Benchmark for Sm3S4 (I-43d)

### Volume
| source | value | notes |
|---|---|---|
| r2SCAN meta-GGA | 21.78 Å³/atom | calculated |
| DFT (PBEsol) | 21.06 Å³/atom | calculated |
| MACE-MPA-0 (machine-learned potential) | 21.79 Å³/atom | calculated |
| expt. | 21.93 Å³/atom | diffraction |
| expt. | 22.40 Å³/atom | diffraction |
| expt. | 22.27 Å³/atom | diffraction |

### Lattice constant a
| source | value | notes |
|---|---|---|
| DFT (PBEsol) | 8.386 Å | calculated |
| expt. | 8.56 Å | diffraction |
| expt. | 8.546 Å | Th3P4 type, slightly off-stoichiometric, largest-lattice-constant samples |
| expt. | 8.543 Å | Th3P4 type |
| expt. | 8.549 Å | Th3P4 type |

### Density
| source | value | notes |
|---|---|---|
| DFT (PBEsol) | 6.525 g/cm³ | calculated |
| r2SCAN meta-GGA | 6.31 g/cm³ | calculated |
| expt. | 6.14 g/cm³ | - |
| expt. | 6.11 g/cm³ | pycnometry |